Calculated properties

formula & space group & system & method & computed band gap E$_{g}$ [eV] & measured \\
\hline
orthorhombic Nb$_{3}$TaN$_{4}$ & Pmm2, No. 25 & - & HSE06 & 0.90 & - \\
willemite-II trisilicon tetranitride & - & - & HSE06@PBE & 5.56 & Si3N4 (amorphous): band gap = 5.0 eV (298 K) \\
alpha-caesium lead iodide & Pm$\bar{3}$m, No. 221 & - & TPSS & 1.61 & - \\
orthorhombic AlGa$_{3}$N$_{4}$ & Amm2, No. 38 & - & PBE & 2.25 & Al0.25Ga0.75N (alloy): optical gap = 4.2 eV (film, nanostructure, 10 K, approximate absorption edge, waveguide layer in GaN quantum dot heterostructure, photoluminescence excitation) \\
cubic Ir$_{2}$CuP$_{2}$I$_{2}$ & F$\bar{4}$3m, No. 216 & - & r2SCAN & 0.00 & - \\
orthorhombic ReLa$_{3}$O$_{8}$ & Cmcm, No. 63 & +1% strain applied along the [100] axis & PW91 & 1.85 & - \\
monoclinic Al$_{2}$InN$_{3}$ & Cc, No. 9 & -2.25% biaxial strain parallel to (001) & PBEsol & 2.25 & - \\
Ti7CN6 & R-3m & - & LDA & 0.00 & - \\
Ruddlesden-Popper distrontium titanate & I4/mmm, No. 139 & (100)-plane biaxial strain: +1.5%, cell clamped out of plane & B3LYP & 3.75 & unstrained Sr2TiO4 (I4/mmm): band gap = 3.5 eV (powder, UV-Vis against BaSO4) \\
trigonal GaAlN$_{2}$ & P3m1, No. 156 & - & HSEsol & 4.14 & - \\
rhombohedral Sc$_{2}$O$_{3}$ (scandium(III) oxide) & R$\bar{3}$c, No. 167 & - & HSE06 & 5.97 & Sc2O3 (cubic, Ia-3): band gap = 6.0 eV \\
NaLiHgTe2 & P-4m2 & - & AM05 & 0.46 & - \\